## TaRuPd2 (I4/mmm)
r2SCAN meta-GGA results
bulk modulus: 245 GPa

## Sr2ZnTeO6 (C2/m, no. 12)
r2SCAN meta-GGA results
elongation of the equilibrium shape: 1.02
flatness of the equilibrium shape: 1.056
share of the equilibrium shape on its main form of face: 26 %
mean surface energy of the equilibrium shape: 1.14 J/m²
formation energy of a 5 nm particle: -2.117 eV per atom
sphericity of the equilibrium shape: 0.95

## LaTi2N2 (Immm, no. 71)
HSE06 hybrid DFT results
theoretical band gap: 0.00 eV

## Cu(H2PO2)2 (P21/c)
r²SCAN+rVV10 results
volume: 10.3 Å³ per atom
lab value: volume 10.71 Å³/atom (100 K, diffraction)

## Ac2InTe (Fm-3m, no. 225), (2 1 1) surface
r2SCAN meta-GGA results
surface energy: 0.41 J/m²

## YIr2In7 (I4/mmm, no. 139), (0 0 1) surface
r²SCAN+rVV10 results
surface energy: 1.11 J/m²

## Mg2GaSbO6 (R3, no. 146)
r2SCAN meta-GGA results
shear modulus: 92 GPa
Young's modulus: 234 GPa

## wurtzite InP (P63mc, no. 186)
r2SCAN meta-GGA results
flatness of the equilibrium shape: 1
mean surface energy of the equilibrium shape: 0.70 J/m²
lab value: InP (F-43m): surface energy 0.86 J/m² ((110) face, fracture surface energy)

## Sr7Nb6O21 (R-3, no. 148), He interstitial (He_i)
r2SCAN meta-GGA results
binding energy of one added He atom: -1.37 eV
volume that one added He atom takes up: 5.3 Å³
change of the cell's net moment with one He atom added: 0.00 μB

## FeCo3B4 (Pm), dilute Cu solute
r2SCAN meta-GGA results
heat of solution of Cu: 0.33 eV
heat of solution of Cu at saturation: 0.33 eV
change of volume by one atom of Cu: 0.5 Å³
excess of the heat at saturation over that from the element: 0.00 eV

## Ca3MgTe4 (Cmmm, no. 65), (0 1 0) surface
r2SCAN meta-GGA results
surface energy: 0.33 J/m²

## ScZr3N (Pm-3m, no. 221)
DFT (PBEsol) results
bulk modulus: 133 GPa

## ZnInAsSe (R3m, no. 160), Ni interstitial (Ni_i)
the study of a defect (r²SCAN+rVV10, against HSE06's band edges) results
defect's formation energy in mid-gap, under the growth that favours it: 1.68 eV
interstitial's formation energy in mid-gap, from its element: 1.47 eV

## CaBi2O4 (C2/c, no. 15), (1 1 0) surface
r2SCAN meta-GGA results
surface energy: 0.31 J/m²

## La3AlO6 (Cmc21, no. 36)
HSE06 hybrid DFT results
theoretical band gap: 5.80 eV

## Bi7Cu16SeO32 (C2, no. 5)
r²SCAN+U results
formation energy: -0.91 eV per atom

## AlTa2O6 (P42/mnm, no. 136)
DFT (PBEsol) results
formation energy: -2.87 eV per atom

## ordered CdGe0.5Si0.5P2 (I-4, no. 82), Co interstitial (Co_i)
the study of a defect in DD-RSH-CAM (with r²SCAN's lattice and size correction) results
defect's donor level by DD-RSH-CAM, below the conduction-band bottom: 0.25 eV
defect's deepest level by DD-RSH-CAM, from the nearer band edge: 0.96 eV

## ordered Hg0.5Cd0.5O (C2/m, no. 12)
r2SCAN meta-GGA results
energy to give off O2: 1.80 eV per molecule
mass that the first step gives off as O2: 4.6 %

## Ho3ScO6 (Ia-3)
HSE06 hybrid DFT results
density: 7.61 g/cm³
energy above competing phases: 26 meV/atom

## AgHgBr3 (Cmc21, no. 36)
HSE06 hybrid DFT results
theoretical least direct gap: 1.96 eV
theoretical band gap with spin-orbit coupling: 1.95 eV

## BaZnBiAs (I4/mmm, no. 139), (1 1 4) surface
r2SCAN meta-GGA results
work function: 3.14 eV

## Cs2Pd2Hg (R-3m, no. 166)
r2SCAN meta-GGA results
remark: the magnetic order is undecided
largest atomic moment: 0.01 μB
magnetisation: 0.02 T
size of the spin polarisation at Fermi level: 5 %

## ordered Hg0.5Zn0.5O (C2/c, no. 15)
r2SCAN meta-GGA results
volume: 14.1 Å³ per atom

## Y7MoNi8Bi8 (F-43m, no. 216)
r2SCAN meta-GGA results
shear modulus: 46 GPa
Young's modulus: 117 GPa

## CaGeO3 garnet, (1 1 0) surface
r2SCAN meta-GGA results
surface energy: 1.47 J/m²

## RhGe32Si31 (P-43m, no. 215)
r2SCAN meta-GGA results
bulk modulus: 84 GPa

## Cu7Cr8SnO32 (P-1, no. 2)
r²SCAN+U results
density: 4.21 g/cm³
energy above competing phases: 27 meV/atom
states at Fermi level: 0.12 per eV per atom

## La4Bi2S9 (Pnma, no. 62)
HSE06 hybrid DFT results
theoretical least direct gap: 1.70 eV
theoretical band gap with spin-orbit coupling: 1.65 eV

## PbLaO2Cl (I4mm, no. 107)
r²SCAN+rVV10 results
bulk modulus: 43 GPa

## GaSiO3 (I41/a, no. 88)
r2SCAN meta-GGA results
electron self-trapping energy: 0.97 eV
depth of the self-trapped electron's level: 1.84 eV

## Nb4GaSnC2 (P-6m2, no. 187)
r2SCAN meta-GGA results
shear modulus: 95 GPa
Young's modulus: 243 GPa